{"formula": "Hf₃TaC₄", "sg": "Pm3̄m, no. 221", "xc": "r²SCAN", "formation energy from the elements [eV atom⁻¹]": -1.00}
{"formula": "Ba2O(N3)F", "sg": "C2/c", "xc": "r²SCAN+rVV10", "calculated band-gap energy [eV]": 3.99}
{"formula": "Ga(NO₂)₃", "sg": "R3̄c, no. 167", "xc": "r²SCAN", "magnetization M [μ_B/atom]": 0.00}
{"formula": "Sn₂O₃", "sg": "R3̄, no. 148", "xc": "r²SCAN+rVV10", "shear modulus G [GPa]": 24, "Young's modulus of elasticity [GPa]": 59}
{"formula": "LiMg₄AlV₄O₁₀", "sg": "P1̄, no. 2", "xc": "r²SCAN+U", "mass density [g cm⁻³]": 4.36, "energy above the convex hull of competing phases [meV atom⁻¹]": 30}
{"formula": "Y2CdGa3Ge", "sg": "Cmcm", "xc": "r²SCAN", "magnetization M [μ_B/atom]": 0.00}
{"formula": "Sr₄Bi₂ScAlO₁₂", "sg": "P1̄, no. 2", "xc": "HSE06", "calculated band-gap energy [eV]": 3.09}
{"formula": "LaHI₂", "sg": "P6₃/mmc, no. 194", "xc": "r²SCAN+rVV10", "mass density [g cm⁻³]": 5.44, "energy above the convex hull of competing phases [meV atom⁻¹]": -69, "E_coh per atom [eV atom⁻¹]": 3.88}
{"formula": "m-Nb₁₂O₂₉", "xc": "r²SCAN", "formation energy from the elements [eV atom⁻¹]": -2.88}
{"formula": "LiBaSb", "sg": "P6₃/mmc, no. 194", "xc": "DD-r²SCANH with spin-orbit coupling", "DD-r²SCANH Eg(min. direct) − Eg(fundamental) [eV]": 0.17}
{"formula": "Ca₂MgTe₃", "sg": "P6₃/mmc, no. 194", "xc": "r²SCAN+rVV10", "formation energy from the elements [eV atom⁻¹]": -1.59}
{"formula": "BaCuGeN(001) surface", "sg": "P4/nmm, no. 129", "xc": "PET-MAD", "MLIP molecular adsorption energy of NH₃ (MLIP-relaxed structures) [eV]": -0.42}
{"formula": "Sr₂Rh₃", "sg": "Cmce, no. 64", "xc": "r²SCAN", "remark": "the magnetic order is undecided", "largest atomic magnetic moment [Bohr magnetons]": 0.16, "saturation magnetisation μ_0M_s [T]": 0.03, "magnitude of the spin polarization at the Fermi level [%]": 20, "energy gain of the FM state over the most stable alternative spin configuration [meV per magnetic atom]": 0.0}
{"formula": "ordered Ga₀.₂₅Al₁.₇₅O₃(0001) surface", "sg": "R3̄, no. 148", "xc": "r²SCAN", "ionization energy [eV]": 6.68}
{"formula": "Mg₂Ni₃Pt(110) surface", "sg": "Cmcm, no. 63", "xc": "r²SCAN", "workfunction [eV]": 3.95}
{"formula": "ordered In₀.₂Al₀.₈N", "sg": "Pna2₁, no. 33", "observed": "In0.2Al0.8N (alloy, P63mc): band gap 4.24 eV (film, along c, 300 K, spectroscopic ellipsometry)", "xc": "HSE06", "calculated band-gap energy [eV]": 4.22}
{"formula": "Sc₃V₁₁C₁₂", "sg": "Cm, no. 8", "xc": "r²SCAN", "bulk modulus [GPa]": 171}
{"formula": "NbAsO₅", "sg": "P1̄, no. 2", "xc": "HSE06", "calculated lowest direct bandgap [eV]": 4.06}
{"formula": "MgHf₃Zn₂Al₁₈(001) surface", "sg": "Pmm2, no. 25", "xc": "r²SCAN", "hydrogen adsorption energy calculated with the r²SCAN functional [eV]": -0.21, "nitrogen adsorption energy calculated with the r²SCAN functional [eV]": -1.55, "r2SCAN adsorption energy of H relative to that of N [eV]": 1.34}
{"formula": "Sr₈O₇(O₂)", "sg": "C2/c, no. 15", "xc": "r²SCAN", "volume per atom [Å^3/atom]": 16.7}
{"formula": "TaVO₅", "sg": "Pnma, no. 62", "case": "F_O", "xc": "a hydrogen-like model (on r²SCAN's band mass)", "remark": "a hydrogen-like estimate", "dopant donor ionisation energy from the conduction-band edge calculated with HSE06 [eV]": 0.03, "ionisation energy of the defect's deepest level with respect to the nearer band edge (HSE06) [eV]": 0.03}
{"formula": "Ba₂P", "sg": "Fm3̄m, no. 225", "xc": "r²SCAN+rVV10", "remark": "the magnetic order is undecided", "magnetization M [μ_B/atom]": 0.23}
{"formula": "Ti2GeSi3", "sg": "Pmma", "xc": "r²SCAN, at 300 K with vibrations", "V(300 K) from r2SCAN with phonon contributions [Å^3/atom]": 14.83}
{"formula": "BiInO₄(102) surface", "sg": "P4̄2₁m, no. 113", "xc": "r²SCAN", "E_surf [J/m2]": 1.30}